DFT results

CdZn2GeAs2S2 [I-4m2] by r2SCAN meta-GGA -> volume 22.4 Å³/atom
Br6Cs2LiSb [Fm-3m] by r2SCAN+rVV10 -> volume 33.2 Å³/atom
Sc12Co6Ge [Im-3] by r2SCAN meta-GGA -> volume 18.6 Å³/atom
CaHgO2 [P63/mmc] by r2SCAN meta-GGA -> volume 17.2 Å³/atom
O8W2Zr [P2_13] by r2SCAN+rVV10 -> volume 17.6 Å³/atom; vs measured: volume = 17.44 Å³/atom (diffraction)
Li8Ti18N27 [P-31m] by r2SCAN meta-GGA -> volume 9.8 Å³/atom
COZr2 [R-3m] by r2SCAN meta-GGA -> volume 12.6 Å³/atom
As3Hf4S3SeSi9Ta4 [P4mm] by r2SCAN meta-GGA -> volume 16.5 Å³/atom
CuNZr3 [Cmcm] by r2SCAN meta-GGA -> volume 16.6 Å³/atom
Ag17Rb2 [Fmmm] by r2SCAN+rVV10 -> volume 24.7 Å³/atom
trigonal LiNaO4S by r2SCAN meta-GGA -> volume 11.7 Å³/atom; vs measured: volume = 11.83 Å³/atom (296 K, diffraction)
Ag2Cd2InO12V3 [Cc] by r2SCAN meta-GGA -> volume 13.6 Å³/atom
AgAlAs4Si2 [I-4] by HSE06 hybrid DFT -> volume 22.3 Å³/atom
In2S2Se [Pbcn] by GGA-PBEsol -> volume 22.3 Å³/atom
PtSnY [F-43m] by GGA-PBEsol -> volume 23.6 Å³/atom
H8RuSr [I-4m2] by r2SCAN meta-GGA -> volume 9.2 Å³/atom
ZnMoO4 [P2/c] by r2SCAN+rVV10 -> volume 10.8 Å³/atom; vs measured: ZnMoO4 (P-1): volume = 14.27 Å³/atom (diffraction)
Ge3MoTe3O2F16 [P1] by r2SCAN+rVV10 -> volume 15.5 Å³/atom
Sm2ZrS5 [Pnma] by r2SCAN meta-GGA -> volume 21.1 Å³/atom
As8B2Be3Si3 [P-4] by r2SCAN+rVV10 -> volume 17.4 Å³/atom
Po2Th [P-3m1] by r2SCAN+U+rVV10 -> volume 42.1 Å³/atom
InNaTe2 [I4/mcm] by r2SCAN+rVV10 -> volume 30.8 Å³/atom; vs measured: volume = 31.53 Å³/atom (diffraction)
KO4SrV [Pnma] by r2SCAN meta-GGA -> volume 15.4 Å³/atom; vs measured: volume = 15.30 Å³/atom (diffraction)
Sc4Se3Sn [I4/mmm] by r2SCAN+rVV10 -> volume 21.5 Å³/atom